With HSE06+D3(BJ), we obtain for a freestanding sheet of Ga6Te2Se3S (No. 8) (thickness 1 layer) (remark: doubtful) an ionization potential of 5.96 eV.
With r²SCAN, we obtain for zinc on the gallium site in Ga2Te5 (No. 87) (with 25% zinc) a computed widest gap near the Fermi level of 1.164 eV and a computed gap between filled and empty levels of 0.000 eV. In the lab, Ga2Te5 (I4/m) shows a smallest direct gap of 1.36 eV (film, optical absorption corrected for scattering).
With SevenNet-0 (machine-learned potential), we obtain for HfZrTiNi4P4 (No. 6) a shear modulus (Hill average) of 59.21 GPa, a Young's modulus (Hill average) of 158.5 GPa, a highest zone-centre vibration of the computed cell of 385.8 cm⁻¹, a Poisson's ratio (Hill average) of 0.338, a longitudinal speed of sound in a polycrystal of 5.846 km/s and a transverse speed of sound in a polycrystal of 2.889 km/s.
Calculations on Ba4Te2PS7 (No. 1) (closely spaced impurity pair) with B1WC yield a computed widest gap near the Fermi level of 1.806 eV and a computed gap between filled and empty levels of 1.806 eV.
With PBEsol, we obtain for a neutral selenium vacancy defect in YTlSeTe (No. 187) (supercell size: 32 atoms, reference: pure elements) a formation energy of 3.91 eV.
Calculations on La2CoRhO6 (No. 148) with PET-OMat-S (machine-learned potential) yield a shear modulus (Hill average) of 44.86 GPa, a Young's modulus (Hill average) of 121.9 GPa, an elastic constant C11 of 221.8 GPa, an elastic constant C12 of 137.2 GPa, an elastic constant C13 of 97.93 GPa and an elastic constant C33 of 194.8 GPa.
Calculations on molybdenum on the silicon site (12-fold site) in C49-TiSi2 (with 25% molybdenum) with r²SCAN yield a density of states within about 0.4 eV of the Fermi level of 0.472 states/eV per atom.
Calculations on the (010) Ba3MgGe2 surface (No. 72) (7.7 Å thick film) with r2SCAN+D3(BJ) (remark: doubtful: the gap is so narrow that the bands may be crossed or inverted) yield a computed smallest direct gap of 0.352 eV.